Simulation summary

compound & space group & system & expt. & functional & remark & result \\
\hline
BaZrCu & P4/nmm & - & - & r2SCAN & - & ρ$_{calc}$ 5.846 g/cc; ⟨d$_{NN}$⟩ 2.894 Å; lattice parameter a 4.747 Å; average nearest-neighbor distance at the 4-coordinate Cu site 2.688 Å \\
ZrSi2-type hafnium disilicide & - & - & volume = 16.23 Å³/atom (diffraction) & r2SCAN & - & atomic volume 16.2 Å³ per atom \\
rhombohedral Co$_2$PdSn$_4$ & R$\bar{3}$m & - & - & HSE06 & without LO-TO splitting & highest-frequency Γ mode without LO–TO splitting 222 1/cm \\
trigonal BaSr$_2$ZrAl$_2$O$_9$ & P$\bar{3}$m1 & - & - & optB88-vdW & - & ΔE$_f$ -3.26 eV atom⁻¹ \\
SiC & Imm2 & +1.6% biaxial strain in the (100) plane, other dimensions held & unstrained SiC (3C, F-43m): smallest direct gap = 6.0 eV (298 K) & HSE06 & - & calculated E$_g$^dir 2.666 eV \\
monoclinic BaSr$_5$SSe$_3$Te$_2$ & Cm & -2.4% uniaxial strain along [100] & - & PBEsol & - & atomic volume 31.6 Å³ per atom \\
Sr3CaS4 & Pm-3m & - & - & PBEsol & without LO-TO splitting & highest-frequency Γ mode without LO–TO splitting 232 1/cm \\
tetragonal LaRu$_2$SiGeN & I4mm & - & - & HISS+SOC & - & density of electronic states g(E) within roughly 0.4 eV on either side of the Fermi level 0.196 states/eV per atom \\